Experimentally, C8H24N6NiO4 (P-1) has a = 6.952, b = 8.909, c = 6.531 Å (296.2 K, on the paper's own axes). With rVV10, we obtain for C₈H₂₄N₆NiO₄ (P-1) a unit-cell edge length a of 6.393 Å, a b of 6.853 Å, a cell parameter along the c axis of 8.890 Å, a calculated density of 1.580 g/cc and an avg. NN distance rNN of 1.130 Å.
Calculations on AlGa₃Pt₄Sr₂ (P-4m2) (+2% strain applied along the [001] axis) with r2SCAN yield a unit-cell edge length a of 4.205 Å, a cell parameter along the c axis of 11.09 Å, a calculated density of 10.09 g/cc, an avg. NN distance rNN of 2.692 Å, a minimum first-shell distance around Al of 2.555 Å and a longest Al bond length in the first coordination shell of 2.555 Å.
With r2SCAN, we obtain for Rh₂YP₂ (P4/nmm) (+1% strain applied along the [001] axis) a unit-cell edge length a of 4.084 Å, a cell parameter along the c axis of 9.550 Å, a calculated density of 7.435 g/cc, an avg. NN distance rNN of 2.502 Å, a minimum first-shell distance around P of 2.317 Å and a longest P bond length in the first coordination shell of 2.441 Å.
With PBEsol, we obtain for Zn₄Hg₂SeTe₅ (P3m1) a unit-cell edge length a of 4.342 Å, a cell parameter along the c axis of 21.41 Å, a calculated density of 6.553 g/cc and an avg. NN distance rNN of 2.630 Å.
With PBEsol, we obtain for Sn₂PdGd (P4/nmm) a unit-cell edge length a of 4.411 Å, a cell parameter along the c axis of 9.275 Å, a calculated density of 9.221 g/cc and an avg. NN distance rNN of 2.922 Å.
In experiments on MnB (Cmcm), a = 3.01, b = 7.639, c = 2.942 Å (single crystal, single-crystal X-ray diffraction, on the paper's own axes). In experiments on unstrained MnB (orthorhombic, Pnma), the density is 6.45 g/cm³. Calculations on MnB (Cmcm) ((010)-plane biaxial strain: +1.6%) with PBEsol yield a unit-cell edge length a of 2.959 Å, a b of 7.464 Å, a cell parameter along the c axis of 2.983 Å, a calculated density of 6.628 g/cc, an avg. NN distance rNN of 1.985 Å and a minimum first-shell distance around Mn of 2.156 Å.
With PBEsol, we obtain for Pd₉Mn₇ (I4/mmm) ((110)-plane biaxial strain: +1.2%) (remark: not the ground state) a unit-cell edge length a of 8.143 Å, a cell parameter along the c axis of 7.025 Å, a calculated density of 9.573 g/cc, an avg. NN distance rNN of 2.629 Å, a minimum first-shell distance around Pd of 2.604 Å and a longest Pd bond length in the first coordination shell of 3.283 Å.
Calculations on UKCsBr₆ (F-43m) ((111)-plane biaxial strain: +0.5%) with PBEsol yield a unit-cell edge length a of 10.91 Å, a calculated density of 4.555 g/cc, an avg. NN distance rNN of 2.990 Å, a minimum first-shell distance around K of 3.842 Å, a longest K bond length in the first coordination shell of 3.867 Å and a lattice strain perpendicular to the (111) planes of -0.341 %.
Calculations on In2Ti2O7 (C2/m) (+1% biaxial strain in the (001) plane) with HSE06 yield a unit-cell edge length a of 6.536 Å, a b of 9.172 Å, a cell parameter along the c axis of 5.158 Å, a calculated density of 4.790 g/cc, an avg. NN distance rNN of 1.881 Å and a minimum first-shell distance around Ti of 1.797 Å.
With PBEsol, we obtain for Fe5Ge2 (Ibam) (-2% biaxial strain in the (001) plane) a unit-cell edge length a of 5.549 Å, a b of 10.91 Å, a cell parameter along the c axis of 5.388 Å, a calculated density of 8.641 g/cc, an avg. NN distance rNN of 2.407 Å and a minimum first-shell distance around Fe of 2.399 Å.
Calculations on Co₃Fe₂ (P3m1) (-2% strain applied along the [0001] axis) with PBEsol yield a unit-cell edge length a of 2.474 Å, a cell parameter along the c axis of 20.07 Å, a calculated density of 9.007 g/cc, an avg. NN distance rNN of 2.438 Å, a minimum first-shell distance around Fe of 2.458 Å and a longest Fe bond length in the first coordination shell of 2.543 Å.
Calculations on Ga₈TeSe₄S₃ (P3m1) with HSE06+D3 yield a unit-cell edge length a of 3.737 Å, a cell parameter along the c axis of 32.49 Å, a calculated density of 4.636 g/cc, an avg. NN distance rNN of 2.429 Å, a minimum first-shell distance around S of 2.376 Å and a longest S bond length in the first coordination shell of 2.377 Å.